GGA-PBEsol predicts that FeCo4Al3 (P4/mmm, tetragonal) has a magnetic moment of 0.64 μB/atom.
GGA-PBEsol predicts that L10 NiPd (P4/mmm) has a magnetic moment of 0.54 μB/atom.
Experimentally, unstrained Co2FeSi (L2_1 Heusler, Fm-3m) has a saturation moment per atom of 1.492 μB (5 K, SQUID magnetometry). LAK gives Heusler Co2FeSi (under uniaxial strain of -3.6% in the [001] direction) a magnetic moment of 1.50 μB/atom.
WC predicts that Pt7Ni (Fm-3m) (remark: doubtful) has a magnetic moment of 0.23 μB/atom.
mTASK predicts that Mn2FeHf3Sb6 (P-31m, trigonal) has a magnetic moment of 1.05 μB/atom.
When TiCo2Al (Fm-3m) is measured, the saturation moment per atom is 0.177 μB (at 4.2 or 5 K). vdW-DF-cx gives Heusler TiCo2Al (Fm-3m, cubic) a magnetic moment of 0.23 μB/atom.
WC predicts that CoPt2Ni (P2/m, monoclinic) (-1.2% (001) biaxial strain) has a magnetic moment of 0.80 μB/atom.
GGA-PBEsol predicts that Ca2MnO3 (Immm, orthorhombic) has a magnetic moment of 0.00 μB/atom.
HSE predicts that TiVS2Te2 (P-6m2, hexagonal) (at the lattice parameters of TiMoS2Te2) has a magnetic moment of 0.17 μB/atom.
PBEsol+SOC predicts that Co4Al3Ge (P4/mmm) (-3% biaxial strain in the (001) plane) has a magnetic moment of 0.08 μB/atom.
r²SCAN gives Co4Zn (I4/m, tetragonal) (at a pressure of 12 GPa) a magnetic moment of 1.36 μB/atom.
HSE gives ScSbNi2O6 (R3) (-1.5% biaxial strain in the (11-20) plane, other dimensions held) (remark: not the ground state) a magnetic moment of 0.40 μB/atom.
MS0 predicts that Pr2Sn2O5S2 (I4/mmm, tetragonal) (at the lattice parameters of Pr2Ti2O5S2) has a magnetic moment of 0.36 μB/atom.
MGGAC predicts that MgVO2 (C2/m) (-1% uniaxial strain along [100]) has a magnetic moment of 0.00 μB/atom.
DFT-LDA gives In2CrN3 (C2/m, monoclinic) a magnetic moment of 0.00 μB/atom.
GGA-PBEsol gives Mn2IrB2 (Cmmm, orthorhombic) a magnetic moment of 0.72 μB/atom.
rev-vdW-DF2 gives Ti2Co (I4/mmm, tetragonal) (at a pressure of 8 GPa) a magnetic moment of 0.04 μB/atom.
vdW-DF-cx gives Pt7Ni2 (P-31m, trigonal) (at a pressure of 7.5 GPa) a magnetic moment of 0.35 μB/atom.
r²SCAN gives Ba2Co3IrAs4 (C222, orthorhombic) a magnetic moment of 0.20 μB/atom.
GGA-PBEsol gives NdRhIn2 (Cmcm, orthorhombic) a magnetic moment of 0.84 μB/atom.
HSEsol gives Hf2Mn3Fe (R-3m, rhombohedral) a magnetic moment of 1.81 μB/atom.
HSE06+D3(BJ) gives VSe2 (vanadium diselenide) (P6_3/mmc, hexagonal) (at the lattice parameters of VS2) a magnetic moment of 0.32 μB/atom.
GGA-PBEsol predicts that BeHgMnSe3 (Imm2, orthorhombic) (at the lattice parameters of BeHgCdSe3) has a magnetic moment of 0.83 μB/atom.
OFR2 predicts that Li3CoO4 (Cmmm, orthorhombic) (at the lattice parameters of Li3IrO4) has a magnetic moment of 0.25 μB/atom.